First-principles data

Crystal; Space group; System; lab value; Method; Remark; Mean atomic volume [Å^3/atom]
Ta2VSi2Ge; Cmmm; -; -; PBEsol; -; 15
L12 MnNi3; Pm-3m, No. 221; -1% strain applied along the [001] axis; unstrained MnNi3 (Pm-3m): volume = 11.60 Å³/atom (diffraction); HISS; -; 12
yttrium indium oxide Y3InO; Pm-3m, No. 221; -; -; PET-OMAD-S (machine-learned potential); -; 21
Ti3Ga; Pmmn; -; Ti3Ga (P63/mmc): volume = 16.54 Å³/atom (diffraction); r²SCAN; -; 16
La-Y-Cu compound LaY4Cu; P4/mmm, No. 123; -; -; SevenNet-0 (machine-learned potential); -; 30
titanium tin platinum sulfide Ti2Sn2PtS10; P-3m1, No. 164; -; -; rVV10; -; 21
La-Pt-In compound La4PtIn3; Pmm2, No. 25; -; -; MACE-MPA-0 (machine-learned potential); doubtful: it relaxed to a cell whose proportions differ from the given one's by over 8%; 31
orthorhombic tridymite (silicon(IV) oxide); C2221, No. 20; biaxial ε_∥ = +1%, (001) plane; unstrained SiO2 (C2221): volume = 15.08 Å³/atom (diffraction); HSE06; -; 16
yttrium scandium gallium nitride YSc3GaN5; R3m, No. 160; -; -; r²SCAN; -; 12
GaIn5P4Sb2; P3m1, No. 156; -; -; PET-MAD-S 1.6 (machine-learned potential); -; 28
Zr-Ti-Al compound ZrTi2Al2; P4/mbm, No. 127; -; -; PBEsol; -; 17
PdCu3; P63/mmc; -; PdCu3 (P4/mmm): volume = 12.50 Å³/atom (diffraction); LDA; -; 12
Au-Na-Ag compound AuNa2Ag; I-4m2, No. 119; -; -; BEEF-vdW; -; 22
ditantalum silicide; P4/nmm, No. 129; -; -; LDA; -; 16
Ti-Cr compound Ti2Cr; Cmcm, No. 63; +1.2% strain applied along the [010] axis; -; PBEsol; -; 15
NOP; I212121, No. 24; -; -; r²SCAN; -; 12
Ti-Mn-Ru compound TiMnRu2; P4/mmm, No. 123; -; -; r²SCAN; -; 14
strontium ruthenium oxide SrRu2O6; P-31m, No. 162; -; -; GAM; -; 14
scandium indium sulfide ScInS2; R-3m, No. 166; -; -; PET-OMAD-S (machine-learned potential); -; 22
In3GaTe2SeS; Cm; -; -; rVV10; -; 32
corundum-type gallium sesquioxide; -; biaxial ε_∥ = +2%, (10-10) plane; unstrained Ga2O3 (C2/m): volume = 10.44 Å³/atom (273 K, diffraction); PBEsol; -; 10
silver manganese indium telluride AgMnInTe3; P1, No. 1; biaxial ε_∥ = -3%, (100) plane; -; PBEsol; -; 31
cesium cadmium gallium selenide CsCd2GaSe4; I-42m, No. 121; -; -; LDA; -; 28
Ba3ZnN2O; P4/mmm; -; -; HSE06; -; 22